Compound; Space group; Case; Method; Remark; Result; measured
Zn3S2Te; Cc; P substituting for S (site 1 of 2), 1 in 12; r2SCAN; -; "lattice constant a 6.895 Å; lattice constant b 11.98 Å; lattice constant c 6.848 Å; mean distance from the doped site to its 4 nearest neighbours 2.317 Å; change in volume per atom 0.035 %"; -
monazite-type CaSeO4; P21/c; -; PBEsol; -; "lattice constant a 6.677 Å; lattice constant b 7.078 Å; lattice constant c 8.289 Å"; b = 7.086 Å (single crystal, single-crystal X-ray diffraction, on the paper's own axes)
Ca2MgS3; P-3m1, no. 164; lithium dopant on a magnesium site (Li_Mg), 1 out of 4; r2SCAN; -; "lattice constant a 3.925 Å; lattice constant c 9.550 Å; mean distance from the doped site to its 6 nearest neighbours 2.726 Å; change in volume per atom 0.235 %"; -
Au3In4Sb2; P3m1, no. 156; -; r2SCAN; -; "lattice constant a 4.669 Å; lattice constant c 11.77 Å"; -
rhombohedral cadmium metastannate; -; -; r2SCAN; -; "lattice constant a 5.490 Å; lattice constant c 15.06 Å; density 7.071 g/cm³; mean distance to the nearest neighbour 2.092 Å; mean distance from Cd to its 6 nearest neighbours 2.353 Å"; "a = 5.454, c = 14.968 Å (ilmenite); CdSnO3 (perovskite type, Pnma): density 7.615 g/cm³ (X-ray cell volume)"
In3Ga5Te4Se4; Pm; I substituting for Se (site 4 of 4), 1 in 8; r2SCAN+D3(BJ); -; "lattice constant a 7.019 Å; lattice constant b 4.064 Å; lattice constant c 16.91 Å; mean distance from the doped site to its 3 nearest neighbours 2.894 Å; change in volume per atom 1.812 %"; -
Pb3SnS4; Amm2, no. 38; -; r2SCAN+rVV10; -; "lattice constant a 8.415 Å; lattice constant b 4.116 Å; lattice constant c 11.71 Å"; -
NaLa2FeO6; R-3, no. 148; titanium dopant on a lanthanum site (Ti_La), 1 out of 6; r2SCAN; -; "lattice constant a 5.615 Å; lattice constant c 13.29 Å; change in volume per atom -1.231 %"; -
Hf5Ge3; P63/mcm, no. 193; titanium dopant on a hafnium site (Ti_Hf) (15-fold site), 1 out of 20; r2SCAN; -; "lattice constant a 7.945 Å; lattice constant c 5.529 Å; mean distance from the doped site to its 15 nearest neighbours 3.188 Å; change in volume per atom -0.547 %"; -
Ca6Al2O; C2/m, no. 12; -; r2SCAN; -; "lattice constant a 11.81 Å; lattice constant b 7.137 Å; lattice constant c 7.181 Å"; -
stannite Cu2ZnSiS4; I-42m; Cl substituting for S, 1 in 16; r2SCAN; -; "lattice constant a 5.304 Å; lattice constant c 10.45 Å; mean distance from the doped site to its 4 nearest neighbours 2.785 Å; change in volume per atom 2.655 %"; -
Cd4HgS3Te2; Cm, no. 8; -; r2SCAN; -; "lattice constant a 14.43 Å; lattice constant b 4.360 Å; lattice constant c 10.63 Å"; -
MnSb2S4; P-1; -; r2SCAN+rVV10; not the ground state; "lattice constant a 3.800 Å; lattice constant b 6.568 Å; lattice constant c 13.93 Å"; -
In7GaSe4S4; P1, no. 1; tellurium dopant on a selenium site (Te_Se) (site 1 of 4), 1 out of 8; r2SCAN+D3(BJ); -; "lattice constant a 3.919 Å; lattice constant b 6.801 Å; lattice constant c 17.29 Å; mean distance from the doped site to its 3 nearest neighbours 2.785 Å; change in volume per atom 1.938 %"; -
In7P3As4; Imm2; -; r2SCAN; -; "lattice constant a 4.259 Å; lattice constant b 29.81 Å; lattice constant c 6.016 Å"; -
Mn3N2 (manganese(II) nitride); P4/mmm, no. 123; lutetium dopant on a manganese site (Lu_Mn) (14-fold site), 1 out of 24; PBEsol; -; "lattice constant a 2.832 Å; lattice constant c 11.96 Å; mean distance from the doped site to its 2 nearest neighbours 2.132 Å; change in volume per atom 4.642 %"; -
chalcopyrite copper indium diselenide; I-42d, no. 122; arsenic dopant on an indium site (As_In), As doping level: 10%; r2SCAN; -; "lattice constant a 5.808 Å; lattice constant c 11.65 Å; mean distance from the doped site to its 4 nearest neighbours 2.635 Å; change in volume per atom -0.020 %"; -
Ti2FeCoSb2; I-42d, no. 122; -; r2SCAN; -; "lattice constant a 5.916 Å; lattice constant c 11.82 Å"; -
CaAgZnSi2; I-4m2, no. 119; -; r2SCAN; -; "lattice constant a 4.186 Å; lattice constant c 10.50 Å"; -
NiAu; P4/nmm, no. 129; -; r2SCAN; -; "lattice constant a 2.824 Å; lattice constant c 7.062 Å; density 15.07 g/cm³; mean distance to the nearest neighbour 2.530 Å; shortest distance between two atoms 2.390 Å"; -
SrLaFeSnO6; Pc, no. 7; antimony dopant on a tin site (Sb_Sn), 1 out of 4; r2SCAN; not the ground state; "lattice constant a 5.645 Å; lattice constant b 5.690 Å; lattice constant c 9.759 Å; mean distance from the doped site to its 6 nearest neighbours 1.992 Å; change in volume per atom 0.240 %"; -
Ca8PN4; F-43m, no. 216; carbon dopant on a nitrogen site (C_N), C doping level: 25%; r2SCAN; -; "lattice constant a 10.67 Å; mean distance from the doped site to its 6 nearest neighbours 2.535 Å; change in volume per atom 3.365 %"; -
KGa3; F222; Si substituting for Ga (5-fold site), 1 in 18; r2SCAN; -; "lattice constant a 8.708 Å; lattice constant b 8.859 Å; lattice constant c 14.69 Å; mean distance from the doped site to its 5 nearest neighbours 2.555 Å; change in volume per atom -0.952 %"; -
MoSi7C8; I-4m2, no. 119; boron dopant on a silicon site (B_Si) (site 1 of 2), 1 out of 14; r2SCAN; -; "lattice constant a 6.204 Å; lattice constant c 8.782 Å; mean distance from the doped site to its 4 nearest neighbours 1.770 Å; change in volume per atom -2.535 %"; -
AuTeH; P-1; -; rVV10; -; "lattice constant a 4.118 Å; lattice constant b 6.586 Å; lattice constant c 6.672 Å"; -
Mo2C (dimolybdenum carbide); Pnnm, no. 58; -; r2SCAN; -; "lattice constant a 4.695 Å; lattice constant b 5.248 Å; lattice constant c 3.018 Å"; -
VPdTe4; -; iron dopant on a vanadium site (Fe_V) in a sheet, 1 out of 6; PBEsol; -; "lattice constant a 3.650 Å; lattice constant b 6.256 Å; height between the outermost atoms 3.872 Å; mean distance from the doped site to its 6 nearest neighbours 2.529 Å; change in area per atom 1.787 %"; -
AuPS2; -; nanosheet; r2SCAN; -; "lattice constant a 3.228 Å; lattice constant b 5.526 Å; height between the outermost atoms 2.945 Å"; -
In2Te5 (diindium pentatelluride); P1, no. 1; -; r2SCAN+D3(BJ); -; "lattice constant a 4.345 Å; lattice constant b 8.605 Å; lattice constant c 13.65 Å"; -
Hf2TiNbSi8; Pm, no. 6; zirconium dopant on a hafnium site (Zr_Hf) (site 1 of 2), 1 out of 4; r2SCAN; -; "lattice constant a 7.199 Å; lattice constant b 3.619 Å; lattice constant c 7.331 Å; mean distance from the doped site to its 10 nearest neighbours 2.789 Å; change in volume per atom 0.428 %"; -
Zr2Ti6Si7Ge; Cm, no. 8; -; r2SCAN; -; "lattice constant a 10.19 Å; lattice constant b 7.375 Å; lattice constant c 8.348 Å"; -
Au2Cu2Sn; P4/mbm, no. 127; antimony dopant on a tin site (Sb_Sn), 1 out of 6; r2SCAN; -; "lattice constant a 6.909 Å; lattice constant c 3.451 Å; mean distance from the doped site to its 4 nearest neighbours 2.676 Å; change in volume per atom 0.347 %"; -